First-principles data

According to optPBE-vdW, Hf3Co3Cu4 [P3m1] has a magnetic moment of 0.49 μB/atom.
At the HSE level, 1T-chromium ditelluride [P-3m1] shows a magnetic moment of 0.89 μB/atom. When it is measured, the saturation moment per atom is 0.5667 μB.